DFT results

tetragonal WO3 in P4/ncc (+2.4% biaxial strain in the (001) plane) was studied in WC, where its calculated band-gap energy equals 0.39 eV. Measurements on unstrained WO3 (P21/c) find a band gap of 2.8 eV (approximate).

Within GW (G0W0 from PBE), trigonal SiGe in P-3m1 (-3% uniaxial strain along [0001]) (remark: doubtful: the step to a band edge, which was taken from another method's bands, may not hold here) is found to have a calculated band-gap energy of 0.63 eV. As measured, Si0.5Ge0.5 (alloy, amorphous) has an optical gap of 1.45 eV (film, hydrogenated a-Si,Ge:H, about 50 at.% Ge, glow discharge, Tauc plot).

Within PBE, tetragonal Ca4CI4 in I4/mmm (at 1.5 GPa) (remark: doubtful: the gap is so narrow that the bands may be crossed or inverted) is found to have a calculated band-gap energy of 0.04 eV.

Within r2SCAN0, orthorhombic Li2TaNbO6 in Amm2 is found to have a calculated band-gap energy of 6.06 eV.

YGaAl2N4 in P-42m (on the lattice of ScGaAl2N4) was studied in HSE06, where its calculated band-gap energy equals 3.47 eV.

Within PBEsol, orthorhombic MgGeV2O8 in Amm2 (on the lattice of MgSiV2O8) is found to have a calculated band-gap energy of 0.72 eV.

GaIn2P2As in P3m1 was studied in HSE06@PBE, where its calculated band-gap energy equals 1.23 eV.

trigonal Al2CS in P3m1 (-1.6% biaxial strain in the (11-20) plane) was studied in HSE06 (remark: doubtful: the k-points may have missed a band edge, or a crossing of bands), where its calculated band-gap energy equals 2.39 eV.

Within HSE06, rhombohedral SnGeBi2Te5 in R3m (remark: doubtful: the gap is so narrow that the bands may be crossed or inverted) is found to have a calculated band-gap energy of 0.12 eV.

tetragonal RbCuTiN2 in P-4m2 (+3% uniaxial strain along [100]) was studied in GW (G0W0 from PBE), where its calculated band-gap energy equals 0.71 eV.

Within WC, tetragonal SnO2 in P42/nmc is found to have a calculated band-gap energy of 0.66 eV. Experiment gives SnO2 (P42/mnm) a band gap of 3.6 eV (n-type).

rutile TiO2 in P42/mnm was studied in HSE06, where its calculated band-gap energy equals 3.31 eV. When it is measured, the band gap is 3.0 eV (rutile).

hexagonal ScGaO3 in P63/mmc (+2.4% biaxial strain in the (11-20) plane) was studied in r2SCAN, where its calculated band-gap energy equals 3.31 eV.

Within PBE0@PBE, alpha-LiH2N in I-4 is found to have a calculated band-gap energy of 5.58 eV.

Within r2SCAN, monoclinic Ti3O5 in C2/m (-0.5% biaxial strain in the (100) plane) is found to have a calculated band-gap energy of 0.00 eV. As measured, unstrained Ti3O5 (C2/m) has a band gap of 0.14 eV.

ZrSi5N8 in I-4 was studied in r2SCAN, where its calculated band-gap energy equals 3.79 eV.